DFT results

[DFT-PBE] RbSrVO4 (space group Cmcm): net magnetic moment μ = 0.00 Bohr magnetons per atom
[DFT (r2SCAN)] beta-B2O3 (space group Cmc21): calculated minimum direct energy gap = 9.66 eV
[hybrid DFT (HSE06)] lithium chromium oxide (LiCrO2) (space group Fd-3m, no. 227): calculated minimum direct energy gap = 4.99 eV, crystallographic density Dx = 4.37 g/cm^3
[DFT (r2SCAN)] PbHfF6 (space group R-3m, no. 166): cell volume per atom = 14.3 Å³ per atom
[DFT (r2SCAN)] pyrite-type NiS2 (space group Pa-3): crystallographic density Dx = 4.42 g/cm^3, ΔE vs. competing phases = -52 meV atom⁻¹, cohesive energy (E_coh) = 3.95 eV/atom; vs expt.: density 4.45 g/cm³ (vaesite, calculated from X-ray cell)
[r²SCAN+rVV10] KAuSe (space group Cmcm, no. 63): cell volume per atom = 28.6 Å³ per atom; vs expt.: volume 29.27 Å³/atom (diffraction)
[r²SCAN+rVV10] InGaAs2 (space group I-42d): crystallographic density Dx = 5.52 g/cm^3, ΔE vs. competing phases = 8 meV atom⁻¹, cohesive energy (E_coh) = 3.34 eV/atom
[hybrid DFT (HSE06)] Li2MnSnSe4 (space group I-4, no. 82): calculated minimum direct energy gap = 2.55 eV